Y2BC3 (No. 44) by r2SCAN => atomic volume 10 Å³ per atom
ordered In0.5Ga0.5S (No. 31), -0.8% [010] uniaxial strain by PBEsol (remark: doubtful: it relaxed to a cell whose proportions differ from the given one's by over 8%) => computed electronic band gap 1.4 eV
SrCa2Zn2Ga2 (No. 166) by PET-OMat-S (machine-learned potential) (remark: without LO-TO splitting) => top zone-centre optical mode 188 1/cm
Ag2SnCl6 (No. 148) by r2SCAN (remark: doubtful: two programs disagree under PBEsol) => electron band mass 0.79 m₀
YRuIr (No. 74) by HSE06 => near-Fermi-level density of states (DOS, window half-width ≈ 0.2 eV) 0.704 states/eV per atom, G_VRH 42.85 GPa, VRH Young's modulus 120.0 GPa, ν (Hill average) 0.400, polycrystalline longitudinal elastic wave velocity v_l 4.611 km s⁻¹, polycrystalline shear wave velocity 1.884 km s⁻¹
Sc2GeSe4 (No. 166) by rVV10 => E_form -0.6 eV/atom
AgAlO2 (No. 33), +4.5% [001] uniaxial strain by PBEsol => total energy per atom referenced to zero strain 10.28 meV per atom, uniaxial stress (+ tensile, − compressive) 6.103 GPa
Ca2AgCuP2 (P-6m2) by vdW-DF2 => E_form -0.8 eV/atom
BaScAgSe3 (Cmcm) by r2SCAN => a 4.170 angstrom, b lattice parameter 14.08 angstrom, c 10.46 angstrom, density ρ 5.700 g cm⁻³, mean NN distance 2.728 angstrom, mean interatomic distance between selenium and its 3 nearest neighbouring atoms 2.715 angstrom
CsNa5H4F2 (No. 65) by LDA => E_form -1.1 eV/atom
Ti3TaSe6Te2 (No. 10) by r2SCAN => computed electronic band gap 0.0 eV
TiGaB (No. 187), under biaxial strain of +1% in the (0001) plane, other dimensions fixed by PBEsol => lowest zone-centre optic mode frequency (negative when imaginary) 127.2 1/cm
ZrCoZn (Cmcm), -1.6% uniaxial strain along [001] by HSE06 => near-Fermi-level density of states (DOS, window half-width ≈ 0.2 eV) 0.404 states/eV per atom, total energy per atom referenced to zero strain 2.180 meV per atom, uniaxial stress (+ tensile, − compressive) -2.883 GPa
Ba6SrCa2Zn3 (No. 35), +3% (001) biaxial strain by r2SCAN => atomic volume 46 Å³ per atom
HfTiSn2C4 (No. 156), -2% (11-20) biaxial strain by PBEsol => computed smallest valence-to-conduction band gap at the same k-point 1.117 eV
BaAg2 (No. 191) by HSEsol (remark: without LO-TO splitting) => top zone-centre optical mode 129 1/cm
YTiNi4Ga2 (No. 187) by AM05 => E_form -0.5 eV/atom
YCo2NiB (P4/mmm), on the lattice of YRh2NiB by BLYP => near-Fermi-level density of states (DOS, window half-width ≈ 0.2 eV) 0.352 states/eV per atom, largest local spin magnetic moment μ_spin 0.000 Bohr magnetons
Sn3TeS3Se2 (No. 156) by HSEsol => near-Fermi-level density of states (DOS, window half-width ≈ 0.2 eV) 0.111 states/eV per atom
CaGe4O9 (No. 5), -1% (010) biaxial strain by HSE06 => computed electronic band gap 5.3 eV
Ag2NaIrH6 (No. 225) by HSE06 => computed electronic band gap 4.0 eV
AlB2N3 (No. 36) by HSE06 => computed smallest valence-to-conduction band gap at the same k-point 6.083 eV
Ta2Si3C4Ge (No. 119), -4.5% (110) biaxial strain by PET-OMat-S (machine-learned potential) => lowest zone-centre optic mode frequency (negative when imaginary) 45.77 1/cm
CuV2O6 (No. 2), +1% [001] uniaxial strain by PBEsol+SOC => largest local spin magnetic moment μ_spin 0.563 Bohr magnetons, largest single-atom μ_orb (magnitude) 0.060 Bohr magnetons [experiment: CuV2O6 (P-1): ordered moment = 0.72 μB (for Cu, assuming one of two possible magnetic structures, extrapolated to 0 K, by neutron diffraction, on a powder)]
Mg6ZnS2Se5 (No. 160) by HSE06 => computed electronic band gap 3.1 eV
InTeS (No. 63), 4.5 GPa by PBEsol (remark: doubtful: the k-mesh, or the interpolation on it, may be too coarse) => a 3.802 angstrom, b lattice parameter 13.27 angstrom, c 5.617 angstrom, mean NN distance 2.640 angstrom, smallest first-neighbour distance of tellurium 2.818 angstrom, maximum first-shell bond length around tellurium 2.934 angstrom
AlIn2GaO4F4 (No. 8) by HSE06 => bulk elastic modulus 122 GPa
SO2Cl2 (Fdd2), at 2 GPa by vdW-DF-cx => computed electronic band gap 3.3 eV
Sr2AuN (No. 166) by MACE-MPA-0 (machine-learned potential) (remark: without LO-TO splitting) => top zone-centre optical mode 328 1/cm
CaLaZnCu (No. 156) by optPBE-vdW => E_form -0.2 eV/atom
CaFeOTe (P21/m) by HSE06 => E_form -1.8 eV/atom
PtPd6Au (Fm-3m) by EAM (force field) => lowest zone-centre optic mode frequency (negative when imaginary) 70.76 1/cm